Computed values

Formula & Symmetry & Case & Theory & Remark & Result & experiment \\
\hline
TlPt$_{2}$S$_{3}$ & P$\bar{3}$m1 & -1.5% biaxial strain in the (0001) plane & SevenNet-l3i5 (machine-learned potential) & - & E$_{strain}$ 3.102 meV per atom; mean in-plane stress σ$_{∥}$ (positive = tensile) -1.435 GPa & - \\
zinc metastannate (ZnSnO$_{3}$) & R32 & - & LDA & - & calculated direct band gap 1.223 eV & ZnSnO3 (R-3): band gap 3.7 eV (powder, optical absorption) \\
Pt3CoGeSi3 & Pm & at 16 GPa & PW91 & - & mean density of states in a window of roughly ±0.2 eV centred on E$_{F}$ 0.271 states/eV per atom & - \\
Hf2ZrCN2 & P-3m1 & +3% uniaxial strain along [0001] & r2SCAN & - & atomic volume 12.2 Å^3/atom & - \\
Mo$_{4}$SSe$_{7}$ & Pm & - & LDA & doubtful: it includes the strain energy of another functional's geometry & E$_{form}$ -0.77 eV atom⁻¹ & - \\
NbMoCN & P4/mmm & - & PET-OMat-S (machine-learned potential) & - & E$_{form}$ -0.38 eV atom⁻¹ & - \\
Hf2GeSiS2 & P-4m2 & - & PBEsol & - & G$_{Hill}$ 94.69 GPa; Hill-averaged Young's modulus 232.4 GPa; C$_{11}$ 257.2 GPa; C$_{12}$ 86.82 GPa; C$_{13}$ 82.29 GPa; C$_{33}$ 260.8 GPa & - \\
Ni2In3 & P-3m1 & -2% biaxial strain in the (0001) plane & LDA & doubtful & E$_{strain}$ 9.693 meV per atom & - \\